Calculated properties

## Ta3Mo4 in R-3m
PBEsol results
bulk modulus B_0: 252 GPa

## LaZn2P2 in I4/mmm, no. 139
PBEsol results
enthalpy of formation: -0.69 eV/atom

## Cd7ZnS8 in P3m1
Stillinger-Weber (force field) results
volume per atom: 24.1 Å³/atom

## Ba2AuAs in R-3m, no. 166
r2SCAN results
calculated E_gap: 0.81 eV

## Ba2IrNi in R3m
r2SCAN+rVV10 results
volume per atom: 33.0 Å³/atom

## ordered Zr0.5Ti0.5Se2 in P2/m, no. 10, -1% uniaxial strain parallel to [010]
rVV10 results
density of states N(E) averaged over approximately E_F ± 0.2 eV: 0.216 states/eV per atom
E_strained − E_unstrained: 0.720 meV per atom
uniaxial stress (tension positive): -0.948 GPa

## AuCd in P4/mmm, no. 123
HSE06 results
remark: doubtful: it relaxed to a cell whose proportions differ from the given one's by over 8%
volume per atom: 18.9 Å³/atom
experimental value: AuCd (Pm-3m): volume = 18.30 Å³/atom (diffraction)

## Zr2AuAl3 in R-3m
EAM (force field) results
remark: without LO-TO splitting
highest Γ-point phonon frequency: 365 cm⁻¹

## BaAu2P4 in I4/mmm, no. 139
PBEsol results
remark: without LO-TO splitting
highest Γ-point phonon frequency: 447 cm⁻¹

## Hf2SnSb3 in P-4m2, no. 115
r2SCAN results
lattice constant a: 4.060 Å
c-axis lattice parameter: 8.662 Å
mass density: 9.781 g/cm³
mean nearest-neighbour distance: 2.965 Å
minimum first-shell distance around Sn: 2.871 Å
longest center-to-vertex distance in the Sn coordination polyhedron: 3.071 Å

## Bi4P2S3 in P-3m1, no. 164
HSE06+D3 results
calculated E_gap: 1.10 eV

## NbAl3 in R-3m, no. 166
r2SCAN results
density of states N(E) averaged over approximately E_F ± 0.4 eV: 0.471 states/eV per atom
VRH shear modulus G: 80.83 GPa
polycrystalline Young's modulus (Hill): 202.0 GPa
maximum zone-centre phonon frequency ω_max of the modelled cell: 356.4 cm⁻¹
Poisson's ratio (Hill): 0.250
speed of sound (longitudinal, polycrystalline): 7.244 km s⁻¹

## LiPN2 in I-42d, no. 122
LDA results
m_h* (harmonic average over directions): 1.251 m₀

## LiAgGa2S4 in I-42m, no. 121, ε_biax = +2.4% in the (001) plane
r2SCAN results
remark: without LO-TO splitting
highest Γ-point phonon frequency: 389 cm⁻¹

## In2ScAsS3 in Cm, no. 8
PBEsol results
volume per atom: 28.0 Å³/atom

## LaAlTa2O8 in P2/m, no. 10
r2SCAN results
calculated E_gap: 2.94 eV